DFT results

| crystal | symmetry | case | method | volume [Å³ per atom] | expt. |
|---|---|---|---|---|---|
| InAlGaAs2Sb | Cm | - | PBE0+SOC | 26.7 | - |
| AgCdI$_3$ | C2/m, monoclinic | - | PET-OMAD-S (machine-learned potential) | 34.4 | - |
| Pb$_3$STe$_3$Zn | Amm2, orthorhombic | - | r2SCAN+rVV10+SOC | 31.6 | - |
| RbKAu4P2 | I-4 | - | MACE-MPA-0 (machine-learned potential) | 32.9 | - |
| AuHf$_4$N$_2$S | P$\bar{6}$m2, hexagonal | - | BEEF-vdW | 15.3 | - |
| YTiN2 | C2/m | - | PET-OMAD-S (machine-learned potential) | 11.4 | - |
| C$_2$Nb$_3$ | P4/mbm, tetragonal | - | PET-OMat-S (machine-learned potential) | 12.4 | - |
| KNbO3 | P4mm | -4.5% uniaxial strain along [001] | LDA | 12.1 | unstrained KNbO3 (P4mm): volume 12.98 Å³/atom (diffraction) |
| Al5As2Sb3 | Imm2 | - | PET-OMAD-S (machine-learned potential) | 26.5 | - |
| Te$_4$TiZr | P2/m, monoclinic | -1% strain applied along the [001] axis | optB88-vdW | 29.0 | - |
| CdHg$_2$Se$_5$Zn$_2$ | R3m, rhombohedral | - | r2SCAN | 26.6 | - |
| NbAlN2 | P3m1 | - | PET-MAD-S 1.6 (machine-learned potential) | 11.8 | - |
| C11b Ge$_2$Mo | - | - | PET-OMAD-S (machine-learned potential) | 14.8 | Ge2Mo (Pnma): volume 15.65 Å³/atom (diffraction) |
| InLuYZn | I$\bar{4}$m2, tetragonal | - | PET-OMat-S (machine-learned potential) | 24.0 | - |
| LaLiMgPd$_2$ | I$\bar{4}$m2, tetragonal | -0.8% strain applied along the [100] axis | r2SCAN | 20.4 | - |
| SrCaMgPAs | Cmc21 | - | r2SCAN | 26.0 | - |
| At$_4$AuIn | I$\bar{4}$, tetragonal | - | PET-MAD-S 1.6 (machine-learned potential) | 42.4 | - |
| Cl$_4$I$_2$Rb$_2$Se | I4/mmm, tetragonal | - | PBEsol | 31.9 | - |
| W2Mo4RuRh | Pmmm | - | optPBE-vdW | 15.7 | - |
| Al$_4$Cu$_3$Ru | P4/mmm, tetragonal | - | optB86b-vdW | 13.2 | - |
| Se$_2$TlY | P6$_3$/mmc, hexagonal | (0001) biaxial strain, ε = +1% | PET-OMat-S (machine-learned potential) | 29.9 | - |
| Ba$_2$CaPbTe$_4$ | P2/m, monoclinic | - | SevenNet-l3i5 (machine-learned potential) | 39.0 | - |
| B2 VRu | Pm-3m | -1.5% biaxial strain in the (110) plane | rev-vdW-DF2 | 13.2 | unstrained VRu (Pm-3m): volume 13.50 Å³/atom (diffraction) |
| InY$_2$Zn | P4/mmm, tetragonal | +2.4% strain applied along the [001] axis | PBEsol | 23.7 | - |